* Mo2C [Pbcn]: HSE06 hybrid DFT calculated bandgap 0.00 eV [experimental value: band gap 0 eV (alpha-Mo2C, orthorhombic, a metal, no gap)]
* beta-W-type Nb$_3$In: r2SCAN meta-GGA a-axis length 5.307 angstrom, crystal density 8.743 g/cm^3, average nearest-neighbor distance 2.732 angstrom, smallest first-neighbour distance of indium 2.967 angstrom, longest In–X distance (X = first-shell neighbor) 2.967 angstrom [experimental value: a = 5.304 Å (annealed)]
* InScAl2N4 [P3m1]: HSE06 hybrid DFT calculated minimum direct energy gap 2.703 eV
* tetragonal PbSiGe$_6$ [I$\bar{4}$], biaxially strained by -2.25% in the (110) plane: PET-MAD-S 1.6 (machine-learned potential) strain energy per atom 9.432 meV atom⁻¹, average of the two in-plane principal stresses (tension taken as positive) -2.815 GPa
* tetragonal CsRbZn$_2$Bi$_2$ [P4mm]: PET-MAD-S 1.6 (machine-learned potential) min. optical phonon freq. at Γ (imag. as negative) 37.45 cm-1
* rhombohedral Ga$_4$BP$_5$ [R3m], under 6 GPa pressure: r2SCAN meta-GGA harmonic mean of the directional hole effective masses 0.243 m_0
* orthorhombic VTiAs$_2$ [Pmc2$_1$]: PBEsol+SOC density of states N(E) averaged over approximately E$_F$ ± 0.2 eV 0.882 states/eV per atom
* monoclinic Sc$_4$AsSb$_2$Bi [P2/m], under 0.5 GPa pressure: r2SCAN meta-GGA longest As–X distance (X = first-shell neighbor) 2.825 angstrom, volumetric change -0.693 %
* YRu [R-3m]: PET-OMAD-S (machine-learned potential) enthalpy of formation 0.11 eV per atom
* tetragonal MgBePb$_2$P$_4$ [I$\bar{4}$]: HSE06 hybrid DFT calculated bandgap 0.93 eV
* tetragonal MoRh$_4$Cu [I422]: PET-OMat-S (machine-learned potential) min. optical phonon freq. at Γ (imag. as negative) 36.30 cm-1
* trigonal BaFeSO$_6$ [P312]: DFT (PBEsol) bulk modulus B$_0$ 125 GPa
* Ca2Ru2N3 [C2/m]: DFT (PBEsol) avg. NN distance at the Ru site (4 neighbors) 2.133 angstrom
* monoclinic HFeOSe [Pm]: r2SCAN meta-GGA magnetization M 0.06 Bohr magnetons per atom
* C11b Cr$_2$Al, uniaxially strained by +1% along [001]: r2SCAN+rVV10 cell volume per atom 12.3 Å³ per atom
* tetragonal V$_2$GaS$_4$ [I4$_1$/amd]: DFT (PBEsol) min. optical phonon freq. at Γ (imag. as negative) -142.1 cm-1
* monoclinic Tl$_2$HfCl$_4$Br$_2$ [C2/m]: PET-OMat-S (machine-learned potential) cell volume per atom 33.4 Å³ per atom
* trigonal CoNiCuAl$_2$ [P3m1], under 12 GPa pressure: DFT (PBEsol) density of states N(E) averaged over approximately E$_F$ ± 0.2 eV 0.531 states/eV per atom
* hexagonal LiZnGe [P6$_3$/mmc]: r2SCAN+SOC enthalpy of formation -0.20 eV per atom
* monoclinic Ni$_7$AuAl$_4$ [Pm]: HISS cell volume per atom 11.7 Å³ per atom
* cubic LaCu$_3$O$_4$ [Pm$\bar{3}$n], under 8 GPa pressure: HSEsol+SOC density of states N(E) averaged over approximately E$_F$ ± 0.4 eV 0.293 states/eV per atom
* ReNb2S3Se3 [P3m1]: rev-vdW-DF2 density of states N(E) averaged over approximately E$_F$ ± 0.2 eV 0.840 states/eV per atom
* tetragonal Na$_2$ZnSnSe$_4$ [I$\bar{4}$2m]: LMBJ (remark: doubtful) CBM effective mass 0.64 m_0
* monoclinic C$_5$H$_4$I$_2$OS$_2$ [C2/c]: HSE06+D3(BJ) enthalpy of formation -0.16 eV per atom
* tetragonal Sc$_3$PdNi$_2$ [P4/mmm]: DFT (PBEsol) bulk modulus B$_0$ 121 GPa
* tetragonal ZrIrZn$_5$ [P4/mmm]: PET-OMat-S (machine-learned potential) enthalpy of formation -0.26 eV per atom
* trigonal HgO [P3$_2$21], uniaxially strained by +2% along [11$\bar{2}$0]: PET-OMAD-S+D3(BJ) (machine-learned potential) cell volume per atom 15.5 Å³ per atom [experimental value: unstrained HgO (Imm2): volume 16.13 Å³/atom (diffraction)]
* A15 Nb$_3$Sn, biaxially strained by -1% in the (110) plane: PBEsol+DMFT largest paramagnetic-state d-shell local moment at long times 0.180 μB, largest instantaneous d-shell moment m$_{inst}$ 1.746 μB, quasiparticle mass enhancement 1.130
* trigonal HfPt$_2$S$_6$ [P$\bar{3}$1m]: rev-vdW-DF2 min. optical phonon freq. at Γ (imag. as negative) -59.47 cm-1
* monoclinic Sr2MnWO6 [P21/c], (100)-plane biaxial strain: +2.4%: r2SCAN+rVV10 (remark: not the ground state) largest local magnetic moment (spin contribution) 4.335 μB, strain energy per atom 11.03 meV atom⁻¹, average of the two in-plane principal stresses (tension taken as positive) 5.676 GPa [experimental value: unstrained Sr2MnWO6 (P21/c): ordered moment 4.54 μB (for Mn, 2.4 K, neutron powder diffraction)]
* ZrSeS [P-3m1]: r2SCAN+D3(BJ) cell volume per atom 24.1 Å³ per atom
* rhombohedral Sc$_2$S$_2$Se [R$\bar{3}$m]: r2SCAN+D3(BJ) harmonic mean of the directional hole effective masses 0.940 m_0, G$_H$ 22.61 GPa, polycrystalline Young's modulus (Hill) 57.19 GPa, elastic modulus C$_{11}$ 120.0 GPa, elastic modulus C$_{12}$ 32.00 GPa